First-principles data

Crystal; Functional; Remark; Result; measured
thortveitite-type Cu2As2O7; r2SCAN; -; "first-neighbor distance r(As–O) 1.66 angstrom; first-neighbor distance r(Cu–O) 1.91 angstrom"; -
kosmochlor (NaCrSi2O6); r²SCAN+U; without LO-TO splitting; top zone-centre optical mode 1059 cm⁻¹; highest zone-centre phonon = 1055 cm⁻¹ (powder, 295 K, Raman scattering)